When HgCdSe2 in Cm (on the lattice of HgCdS2) is calculated with r2SCAN (remark: without LO-TO splitting), the highest zone-center phonon frequency is 236 cm-1.

We ran HSE06 on dolomite CaMgC2O6 in R-3 (remark: without LO-TO splitting) and found that its highest zone-center phonon frequency is 1492 cm-1. When CaMgC2O6 (R-3) is measured, the highest zone-centre phonon is 1441 cm⁻¹ (295 K, Raman).

We ran HSE06 on Ti3Co2Ga in P4/mmm, no. 123 (remark: without LO-TO splitting) and found that its highest zone-center phonon frequency is 320 cm-1.

We ran PBEsol on HfNbSi in Ima2, no. 46 (remark: without LO-TO splitting) and found that its highest zone-center phonon frequency is 385 cm-1.

When AgSnGaF6 in P3 is calculated with rVV10 (remark: without LO-TO splitting), the highest zone-center phonon frequency is 485 cm-1.

When TiRhNiCu in Pmmm, no. 47 (using the HfRhNiCu cell parameters) is calculated with r2SCAN (remark: without LO-TO splitting), the highest zone-center phonon frequency is 219 cm-1.

When 2H-CrS2 in P63/mmc, no. 194 (under +5.4% shear between [11-20] and [0001]) is calculated with LDA (remark: without LO-TO splitting), the highest zone-center phonon frequency is 532 cm-1.

When Sr2ZnSe2F2 in P-4m2, no. 115 is calculated with r2SCAN (remark: without LO-TO splitting), the highest zone-center phonon frequency is 313 cm-1.

When ZrPtAg in I4mm, no. 107 (using the TiPtAg cell parameters) is calculated with HISS (remark: without LO-TO splitting), the highest zone-center phonon frequency is 246 cm-1.

When Na2CaCl4 in Cmmm is calculated with BEEF-vdW (remark: without LO-TO splitting), the highest zone-center phonon frequency is 249 cm-1.

We ran PBEsol on TiPtSi in P-62m, no. 189 (remark: without LO-TO splitting) and found that its highest zone-center phonon frequency is 410 cm-1.

When MgGa2Se3Te in P1 (+1.5% uniaxial strain along [010]) is calculated with PBEsol (remark: without LO-TO splitting), the highest zone-center phonon frequency is 273 cm-1.

We ran PBEsol on NbNi2 in Immm, no. 71 ((001) in-plane biaxial strain of +3.6%) (remark: without LO-TO splitting) and found that its highest zone-center phonon frequency is 237 cm-1.

We ran CHGNet 0.3.0 (machine-learned potential) on MoS3 in Imma, no. 74 ((001) in-plane biaxial strain of -1%) (remark: without LO-TO splitting) and found that its highest zone-center phonon frequency is 508 cm-1.

When Cu2ZrTe3 in C2/m (at 8 GPa) is calculated with PBEsol (remark: without LO-TO splitting), the highest zone-center phonon frequency is 261 cm-1.

When TaMoZnPt in Pmmm, no. 47 is calculated with PBEsol (remark: without LO-TO splitting), the highest zone-center phonon frequency is 238 cm-1.

We ran PBEsol on Hf2Au3Ag in P4mm (remark: without LO-TO splitting) and found that its highest zone-center phonon frequency is 164 cm-1.

When CuAl2-type AgIn2 is calculated with PBEsol (remark: without LO-TO splitting), the highest zone-center phonon frequency is 173 cm-1.

When RbCsTe in P4/nmm is calculated with SevenNet-0 (machine-learned potential) (remark: without LO-TO splitting), the highest zone-center phonon frequency is 71 cm-1.

We ran HSE06 on gamma TiAl (uniaxial ε_[001] = -3%, ε_⊥ = 0) (remark: without LO-TO splitting) and found that its highest zone-center phonon frequency is 325 cm-1.

When Pt5In in P-62m, no. 189 ((0001) in-plane biaxial strain of -1.6%) is calculated with r2SCAN (remark: without LO-TO splitting), the highest zone-center phonon frequency is 182 cm-1.

We ran PBEsol on Ti3SnC in Pm-3m, no. 221 (remark: without LO-TO splitting) and found that its highest zone-center phonon frequency is 640 cm-1.

We ran MACE-MPA-0 (machine-learned potential) on V3Cu2 in I4/mmm, no. 139 (4 GPa) (remark: without LO-TO splitting) and found that its highest zone-center phonon frequency is 250 cm-1.

When Na2TeCl4I2 in I4/m is calculated with SevenNet-0+D3(BJ) (machine-learned potential) (remark: without LO-TO splitting), the highest zone-center phonon frequency is 263 cm-1.